| crystal | space group | method | lattice parameter a [Å] | unit-cell parameter b [Å] | length of lattice vector c [Å] | expt. |
|---|---|---|---|---|---|---|
| lautite (CuAsS) | Pnma | DFT (r2SCAN) | 11.34 | 3.771 | 5.409 | a = 11.356, b = 3.754, c = 5.453 Å (diffraction, on the paper's own axes) |